[r²SCAN] In3AlN2Sb2 (Pmm2, no. 25) (remark: without LO-TO splitting): highest zone-center phonon = 548 cm⁻¹
[PET-OMat-S (machine-learned potential)] LuCoC2 (Amm2, no. 38), +0.75% shear strain between [001] and [010] (remark: without LO-TO splitting): highest zone-center phonon = 1329 cm⁻¹
[r²SCAN] ZrTiNi2Cu2In2 (P-4m2, no. 115), on the lattice of ZrTiPd2Cu2In2 (remark: without LO-TO splitting): highest zone-center phonon = 198 cm⁻¹
[PBEsol] Ti2Pt2GeSi (R3m) (remark: without LO-TO splitting): highest zone-center phonon = 334 cm⁻¹
[r²SCAN] Sr3Ga2O6 (I4/mmm, no. 139) (remark: without LO-TO splitting): highest zone-center phonon = 652 cm⁻¹
[r²SCAN+rVV10] ZrPt3S8 (P-3m1) (remark: without LO-TO splitting): highest zone-center phonon = 364 cm⁻¹
[r²SCAN] BaSrO4 (Cmmm), -1% biaxial strain in the (100) plane (remark: without LO-TO splitting): highest zone-center phonon = 939 cm⁻¹
[rVV10] Ba2GeI6 (R-3m, no. 166) (remark: without LO-TO splitting): highest zone-center phonon = 138 cm⁻¹
[PET-MAD-S 1.6 (machine-learned potential)] CaRh3GaGe (P-6m2, no. 187) (remark: without LO-TO splitting): highest zone-center phonon = 285 cm⁻¹
[HSE06] Co3Si (P63/mmc, no. 194), -1.2% uniaxial strain along [0001] (remark: without LO-TO splitting): highest zone-center phonon = 386 cm⁻¹
[PBEsol+U+D4] CdInNO (Pmc21, no. 26), on the lattice of ZnInNO (remark: without LO-TO splitting): highest zone-center phonon = 680 cm⁻¹
[MACE-MPA-0 (machine-learned potential)] HfPt2Ni (P4/mmm, no. 123) (remark: without LO-TO splitting): highest zone-center phonon = 184 cm⁻¹
[PBEsol] Hf2NbPt (Fm-3m) (remark: without LO-TO splitting): highest zone-center phonon = 185 cm⁻¹
[PBEsol] AgHg2InSe4 (I-42m, no. 121), -2% biaxial strain in the (001) plane (remark: without LO-TO splitting): highest zone-center phonon = 203 cm⁻¹
[HSE06] NaSeO4 (P-1, no. 2) (remark: without LO-TO splitting): highest zone-center phonon = 991 cm⁻¹
[rVV10] AlSnTe3 (P-31m, no. 162), +2% biaxial strain in the (0001) plane (remark: without LO-TO splitting): highest zone-center phonon = 234 cm⁻¹
[PBEsol] HfNbSi2O7 (C2, no. 5), on the lattice of HfVSi2O7 (remark: without LO-TO splitting): highest zone-center phonon = 1221 cm⁻¹
[PBEsol] Nb3VC2Si2 (Pm, no. 6) (remark: without LO-TO splitting): highest zone-center phonon = 678 cm⁻¹
[PET-MAD-S 1.6+D3(BJ) (machine-learned potential)] ordered Cs0.5Rb0.5I (P4/mmm, no. 123) (remark: without LO-TO splitting): highest zone-center phonon = 82 cm⁻¹
[PBEsol] Ga2Al2AsSb3 (R3m, no. 160) (remark: without LO-TO splitting): highest zone-center phonon = 351 cm⁻¹
[AM05] BaCuSb (P-6m2, no. 187) (remark: without LO-TO splitting): highest zone-center phonon = 189 cm⁻¹
[PBEsol] ordered In0.25Al0.75As (P3m1, no. 156) (remark: without LO-TO splitting): highest zone-center phonon = 368 cm⁻¹
[SevenNet-0 (machine-learned potential)] Mg2CoSn (P63/mmc, no. 194), -2% uniaxial strain along [11-20] (remark: without LO-TO splitting): highest zone-center phonon = 288 cm⁻¹
[r²SCAN] WTi3C4 (Amm2) (remark: without LO-TO splitting): highest zone-center phonon = 766 cm⁻¹
[PBEsol] CoPtB2 (Amm2, no. 38), on the lattice of CoNiB2 (remark: without LO-TO splitting): highest zone-center phonon = 852 cm⁻¹
[r²SCAN] MgV2Se4 (C2/m, no. 12) (remark: doubtful: a missing or small moment may come from starting with too little spin, or none; without LO-TO splitting): highest zone-center phonon = 356 cm⁻¹
[PET-OMat-S (machine-learned potential)] NiSi2 (P4/mmm, no. 123) (remark: without LO-TO splitting): highest zone-center phonon = 478 cm⁻¹
[PBEsol] BaAsO3 (Fm-3m, no. 225) (remark: without LO-TO splitting): highest zone-center phonon = 555 cm⁻¹
[PBEsol] anticotunnite Li2S, -0.5% biaxial strain in the (100) plane (remark: without LO-TO splitting): highest zone-center phonon = 478 cm⁻¹; vs experiment: unstrained Li2S (Fm-3m): highest zone-centre phonon = 373 cm⁻¹ (powder, Raman spectroscopy)
[PET-OMat-S (machine-learned potential)] Zr4PdPt (P4/mmm, no. 123) (remark: without LO-TO splitting): highest zone-center phonon = 222 cm⁻¹
[vdW-DF2] ordered Zn0.5Cd0.5O (P4/mmm, no. 123), +2.4% uniaxial strain along [001] (remark: without LO-TO splitting): highest zone-center phonon = 389 cm⁻¹
[Stillinger-Weber (force field)] Hg3Zn4Se7 (R3, no. 146) (remark: without LO-TO splitting): highest zone-center phonon = 319 cm⁻¹